{"formula": "O6RuSnSr2", "sg": "I4/m", "xc": "PBE", "electronic DOS in a window of about ±0.4 eV centered on the Fermi energy [states/eV per atom]": 0.351, "spin polarisation in the vicinity of the Fermi level [%]": -87.10, "maximum spin magnetic moment on a single atom [μB]": 1.402}
{"formula": "Ru5Rh", "sg": "P-3m1", "xc": "PBE+SOC", "electronic DOS in a window of about ±0.4 eV centered on the Fermi energy [states/eV per atom]": 0.950}
{"formula": "Mn2AlB2 MAB phase", "sg": "Cmmm", "case": "spins alternating (100) planes", "experiment": "Mn2AlB2 (Cmmm): ordered moment = 0.71 μB (for Mn, 1.6 K, neutron powder diffraction)", "xc": "PBE", "electronic DOS in a window of about ±0.4 eV centered on the Fermi energy [states/eV per atom]": 0.615, "maximum spin magnetic moment on a single atom [μB]": 0.000, "total energy relative to the ferromagnetically initialized calculation [meV per Mn atom]": 6.72}
{"formula": "Sn3Zr3P5N3", "sg": "P-6", "xc": "PBEsol", "electronic DOS in a window of about ±0.4 eV centered on the Fermi energy [states/eV per atom]": 0.141}
{"formula": "Al6C10Hf3Zr3", "sg": "P-3m1", "case": "-2% uniaxial strain parallel to [0001]", "xc": "PBEsol", "electronic DOS in a window of about ±0.4 eV centered on the Fermi energy [states/eV per atom]": 0.092, "strain energy per atom [meV atom⁻¹]": 5.395, "longitudinal stress in uniaxial tension (+) or compression (−) [GPa]": -7.081}
{"formula": "ordered Hf0.25Zr0.75Se2", "sg": "P4/mmm", "case": "P = 5 GPa", "xc": "PBE", "remark": "doubtful", "electronic DOS in a window of about ±0.4 eV centered on the Fermi energy [states/eV per atom]": 0.425}
{"formula": "MoReS8W2", "sg": "Pmm2", "case": "under biaxial strain of +1.5% in the (010) plane, other dimensions fixed", "xc": "PBE", "electronic DOS in a window of about ±0.4 eV centered on the Fermi energy [states/eV per atom]": 0.238}
{"formula": "CaIr6Si4Zr", "sg": "P6/mmm", "xc": "PBEsol", "electronic DOS in a window of about ±0.4 eV centered on the Fermi energy [states/eV per atom]": 0.355}
{"formula": "HfS8W3", "sg": "P-6m2", "xc": "vdW-DF-cx", "electronic DOS in a window of about ±0.4 eV centered on the Fermi energy [states/eV per atom]": 0.104}
{"formula": "N3Nb2Ta", "sg": "C2/m", "case": "P = 10 GPa", "xc": "LAK", "electronic DOS in a window of about ±0.4 eV centered on the Fermi energy [states/eV per atom]": 0.354}
{"formula": "HfSi8V3", "sg": "Amm2", "case": "-1.5% uniaxial strain parallel to [001]", "xc": "PBEsol", "electronic DOS in a window of about ±0.4 eV centered on the Fermi energy [states/eV per atom]": 0.526, "strain energy per atom [meV atom⁻¹]": 1.130, "longitudinal stress in uniaxial tension (+) or compression (−) [GPa]": -1.893}
{"formula": "TiVO4", "sg": "Pmc21", "xc": "PBE", "electronic DOS in a window of about ±0.4 eV centered on the Fermi energy [states/eV per atom]": 0.223, "spin polarisation in the vicinity of the Fermi level [%]": 76.39, "maximum spin magnetic moment on a single atom [μB]": 1.004}
{"formula": "B2Fe2MnPd", "sg": "Cmm2", "case": "+1% (100) biaxial strain", "xc": "PBEsol", "electronic DOS in a window of about ±0.4 eV centered on the Fermi energy [states/eV per atom]": 0.781, "spin polarisation in the vicinity of the Fermi level [%]": -2.82, "maximum spin magnetic moment on a single atom [μB]": 2.074, "strain energy per atom [meV atom⁻¹]": 2.593, "mean in-plane stress σ∥ (positive = tensile) [GPa]": 4.299}
{"formula": "Fe3SSe2", "sg": "P4/nmm", "case": "+0.8% (001) biaxial strain", "xc": "LDA", "electronic DOS in a window of about ±0.4 eV centered on the Fermi energy [states/eV per atom]": 0.708, "maximum spin magnetic moment on a single atom [μB]": 0.000}
{"formula": "Ag5Cd5Sr2", "sg": "P-6m2", "xc": "AM05", "remark": "doubtful", "electronic DOS in a window of about ±0.4 eV centered on the Fermi energy [states/eV per atom]": 0.485}
{"formula": "MoC (molybdenum monocarbide)", "sg": "P63/mmc", "xc": "r2SCAN", "electronic DOS in a window of about ±0.4 eV centered on the Fermi energy [states/eV per atom]": 0.356}
{"formula": "Ti5SnN6", "sg": "C2/m", "xc": "PBE", "electronic DOS in a window of about ±0.4 eV centered on the Fermi energy [states/eV per atom]": 0.446}
{"formula": "As3GaIn2", "sg": "Cmcm", "case": "P = 6 GPa", "xc": "MS2", "electronic DOS in a window of about ±0.4 eV centered on the Fermi energy [states/eV per atom]": 0.447}
{"formula": "Pt4SSe4Te3", "sg": "Pm", "case": "[010]–[001] shear strain: +3.6%", "xc": "PBE+D3(BJ)", "remark": "doubtful", "electronic DOS in a window of about ±0.4 eV centered on the Fermi energy [states/eV per atom]": 0.311}
{"formula": "HfMoNbO8V", "sg": "Pmmm", "xc": "r2SCAN", "electronic DOS in a window of about ±0.4 eV centered on the Fermi energy [states/eV per atom]": 0.326, "spin polarisation in the vicinity of the Fermi level [%]": 87.96, "maximum spin magnetic moment on a single atom [μB]": 1.327}
{"formula": "HfV3O8", "sg": "C222", "xc": "LAK", "electronic DOS in a window of about ±0.4 eV centered on the Fermi energy [states/eV per atom]": 0.493, "spin polarisation in the vicinity of the Fermi level [%]": 99.97, "maximum spin magnetic moment on a single atom [μB]": 1.183}
{"formula": "Zr2TaCo2Si3", "sg": "Cmc21", "case": "+1.6% biaxial strain in the (001) plane, other dimensions held", "xc": "r2SCAN", "electronic DOS in a window of about ±0.4 eV centered on the Fermi energy [states/eV per atom]": 0.609}
{"formula": "TiNb3C2N2", "sg": "P3m1", "case": "+0.5% biaxial strain in the (0001) plane", "xc": "r2SCAN", "electronic DOS in a window of about ±0.4 eV centered on the Fermi energy [states/eV per atom]": 0.476, "strain energy per atom [meV atom⁻¹]": 1.051, "mean in-plane stress σ∥ (positive = tensile) [GPa]": 3.254}
{"formula": "SrZn13", "sg": "Fm-3c", "case": "-2% (001) biaxial strain", "xc": "PBEsol", "electronic DOS in a window of about ±0.4 eV centered on the Fermi energy [states/eV per atom]": 0.153, "strain energy per atom [meV atom⁻¹]": 9.295, "mean in-plane stress σ∥ (positive = tensile) [GPa]": -4.517}